Calculated properties

PBEsol gives the (100) facet of Rb2GeClBr3 (space group #71) (12.9 Å slab) an electron affinity of 3.19 eV.
PBEsol predicts that the (100) facet of AgCd2GaS4 (space group #121) (14.4 Å slab) has an electron affinity of 5.14 eV.
PBEsol gives the (100) facet of LaTl5Te4 (space group #12) (9.9 Å slab) an electron affinity of 2.96 eV.
PBEsol gives the (11-20) facet of Na2SrO2 (space group #164) (9.4 Å slab) an electron affinity of 1.75 eV.
PBEsol+D3(BJ) predicts that a sheet of BiSeI (space group #11) (1L) has an electron affinity of 4.59 eV. When BiSeI (Pnma) is measured, the electron affinity is 4.1 eV (film, UPS ionisation energy minus the measured optical gap).
HSE06 gives the (010) surface of K2TlBr3 (space group Immm) (9.8 Å film) an electron affinity of 1.56 eV.
PBEsol predicts that the (100) facet of alpha-Na2UO4 (5.7 Å slab) has an electron affinity of 3.34 eV.
rVV10 gives a sheet of LuScS2Br2 (space group Pmm2) (2 layers) (remark: doubtful) an electron affinity of 4.73 eV.
LDA predicts that a sheet of Hf3TiS2Se6 (space group #12) (2-layer stack) has an electron affinity of 5.52 eV.
r²SCAN gives the (101) facet of BiNbO4 (space group #88) (9.6 Å slab) an electron affinity of 2.71 eV.
PBEsol gives the (10-10) facet of Rb2NaIrBr6 (space group #164) (6.4 Å slab) an electron affinity of 2.98 eV.
HSE06+D3(BJ) gives a sheet of ErSeI (space group #59) (1L) (remark: not the ground state) an electron affinity of 3.84 eV.
r²SCAN predicts that the (100) facet of zircon LuVO4 (10.5 Å slab) has an electron affinity of 4.61 eV.
vdW-DF3-opt1 predicts that the (010) facet of Sc2S3 (space group #70) (5.1 Å slab) has an electron affinity of 4.23 eV.
PBEsol gives the (010) facet of BaZnO2 (space group #33) (11.0 Å slab) an electron affinity of 1.61 eV.
HSE06 gives the (010) facet of Cd2OS (space group #8) (5.8 Å slab) an electron affinity of 4.03 eV.